Computed values

compound; space group; system; functional; result; experiment
ScGa2N3; Amm2; -; HSE06; computed min. direct gap 1.978 eV; -
monoclinic Au5PS4Cl2; Cm, monoclinic; on the lattice of Ag5PS4Cl2; PBEsol; computed min. direct gap 0.961 eV; -
monoclinic InAlCl6; C2, monoclinic; -; RS-DDH; computed min. direct gap 6.647 eV; -
hexagonal YSF; -; -; r2SCANh; computed min. direct gap 4.404 eV; -
triclinic C10H6Cl2N2S2; P-1, triclinic; at 1 GPa; r2SCAN; computed min. direct gap 2.713 eV; -
Ba2ZnS3; Pnma; -; evGW@r2SCAN; computed min. direct gap 3.553 eV; band gap 3.18 eV (powder, optical absorption spectrum)
tetragonal SrCuSF; P4/nmm, tetragonal; -3.6% uniaxial strain along [001]; M08-SO; "computed min. direct gap 5.473 eV; optical transition energy (median) 10.60 eV"; unstrained SrCuSF (P4/nmm): band gap 3.1 eV
tetragonal KLiZnS2; I-4m2, tetragonal; -; HSE06; computed min. direct gap 3.689 eV; -
rhombohedral SrNiH6; R-3m, rhombohedral; -; HSE06; "computed min. direct gap 3.617 eV; optical transition energy (median) 6.635 eV"; -
monoclinic RuO4; C2/c, monoclinic; -; LDA; computed min. direct gap 2.724 eV; -
KAuPSe3; C2/m; -1.2% uniaxial strain along [100]; ωB97X; computed min. direct gap 6.570 eV; unstrained KAuPSe3 (C2/m): band gap 1.93 eV (powder, 295 K, diffuse reflectance absorption edge)
rhombohedral Pb2LaTaO6; R-3, rhombohedral; -; DD-r2SCANH; computed min. direct gap 4.455 eV; -